Computed values

We ran GGA-PBEsol on HfPdNi₂Ge₂ [P4mm, tetragonal] (biaxially strained by +2% in the (001) plane) (remark: doubtful: two programs disagree under PBEsol) and found that its (ρλ)_c is 15.06 10⁻¹⁶ Ω m².

When In₃Ga₂AsSb₄ [Imm2, orthorhombic] is calculated with HSE06 hybrid DFT (remark: doubtful: the gap is so narrow that the bands may be inverted), the me* is 0.02 mₑ.

When PbMgSSe [P-4m2, tetragonal] (in the CdMgSSe lattice) is calculated with PET-OMAD-S (machine-learned potential), the lowest zone-center optical phonon frequency (negative if imaginary) is -76.95 1/cm.

We ran r2SCAN meta-GGA on Sn₄N [Cmmm, orthorhombic] and found that its lowest zone-center optical phonon frequency (negative if imaginary) is -225.5 1/cm.

We ran GGA-PBEsol on Fe4SbAs [Imma] and found that its net spin moment is 1.36 μ_B/atom.

We ran rVV10 on Cd₂Cu₄S₃Se₃ [P3m1, trigonal] and found that its density of states within about 0.4 eV of the Fermi energy is 0.718 states/eV per atom.

When rutile SnO2 [P42/mnm] (-3.6% biaxial strain in the (100) plane) is calculated with DFT-LDA, the V/N is 11.4 A^3/atom. Measurements on unstrained SnO2 (P42/mnm) find a volume of 11.91 Å³/atom (diffraction).

We ran r2SCAN meta-GGA on InGa₃PSb₃ [Amm2, orthorhombic] and found that its theoretical density is 5.302 g/cm³, its average nearest-neighbor distance ⟨dNN⟩ is 2.580 angstrom, its unit cell dimension a is 4.295 angstrom, its lattice constant b is 8.607 angstrom, its c-axis lattice parameter is 12.20 angstrom and its avg. NN distance at the Sb site (4 neighbors) is 2.684 angstrom.

We ran PET-MAD-S 1.6 (machine-learned potential) on Ba₂MgAs₂ [Cmc2₁, orthorhombic] and found that its Voigt–Reuss–Hill shear modulus is 23.59 GPa, its Hill-averaged Young's modulus is 58.47 GPa, its Hill-averaged Poisson ratio is 0.239, its polycrystalline longitudinal elastic wave velocity vl is 3.888 km s⁻¹, its polycrystalline transverse sound velocity is 2.276 km s⁻¹ and its ΘD (elastic) is 234.9 K.

When RbKPdBr₄ [Pmmm, orthorhombic] (under an applied pressure of 1.5 GPa) is calculated with PET-MAD-S 1.6 (machine-learned potential), the V/N is 32.3 A^3/atom.

When Cd2HgZnTe4 [P3m1] (+2.25% shear strain between [0001] and [11-20]) is calculated with TASK, the computed direct band gap is 1.127 eV.

When PZT 50/50 (Pb₂ZrTiO₆) [Cm, monoclinic] (biaxially strained by -1.5% in the (010) plane) is calculated with MACE-MPA-0 (machine-learned potential), the V/N is 14.1 A^3/atom.